First-principles data

We ran PBEsol on K2NaLiSSe [Pmm2] and found that its bulk elastic modulus is 26 GPa.

We ran HSE06+D3(BJ) on 1T-HfSe₂ (-2.4% strain along [112̄0], no Poisson relaxation) (remark: without LO-TO splitting) and found that its maximum zone-center phonon frequency (no LO-TO splitting) is 241 cm^-1.

When hexagonal NiB [P6₃/mmc, hexagonal] is calculated with r2SCAN+rVV10, the average volume per atom is 8 Å³/atom. When NiB (Cmcm) is measured, the volume is 8.02 Å³/atom (diffraction).

We ran SevenNet-0 (machine-learned potential) on trigonal RbAgPbF₆ [P312, trigonal] and found that its average volume per atom is 21 Å³/atom.

We ran LDA on hexagonal HgAlSe [P6̄m2, hexagonal] and found that its average volume per atom is 24 Å³/atom.

When MoWV4 [F-43m] is calculated with HISS, the bulk elastic modulus is 269 GPa.

When RbLiCdSe2 [I-4m2] (on the lattice of RbLiCdS2) is calculated with LDA, the theoretical Eg^dir is 1.575 eV.

When Mg2Cd4S3Se3 [P3m1] (+2% biaxial strain in the (0001) plane) is calculated with PBEsol, the lowest q = 0 optical phonon frequency ν_opt (minus sign if imaginary) is 24.68 cm^-1.

We ran MS-B86bl on FeSi-type RhSn and found that its DOS within ~0.2 eV of EF is 0.277 states/eV per atom.

When AlAs [P42/mnm] is calculated with r²SCAN (remark: without LO-TO splitting), the maximum zone-center phonon frequency (no LO-TO splitting) is 379 cm^-1. In the lab, AlAs (zinc blende, F-43m) shows a highest zone-centre phonon of 363 cm⁻¹ (Raman).

We ran r2SCAN+SOC on tetragonal InZrTe [P4/nmm, tetragonal] and found that its average volume per atom is 30 Å³/atom.

When beta-cristobalite SiO₂ [I4̄2d, tetragonal] is calculated with PBEsol, the E_f is -2.9 eV atom⁻¹. When SiO2 (alpha quartz, P3121) is measured, the formation enthalpy is -910.94 kJ/mol, or -3.1471 eV/atom.

We ran HISS+SOC on monoclinic In₄N₂PSb [Cm, monoclinic] and found that its theoretical band-gap energy is 0.0 eV.

We ran vdW-DF3-opt1 on orthorhombic AuAlSe₂ [Pccm, orthorhombic] (remark: doubtful) and found that its directional harmonic mean hole mass ⟨1/mh*⟩⁻¹ is 0.316 m_e.

We ran PBEsol on CsRbAuBr [F-43m] (on the lattice of CsRbAuI) and found that its theoretical Eg^dir is 3.208 eV.

We ran SOGGA on monoclinic Y₅Pb₂O₁₂ [C2/m, monoclinic] and found that its E_f is -2.6 eV atom⁻¹.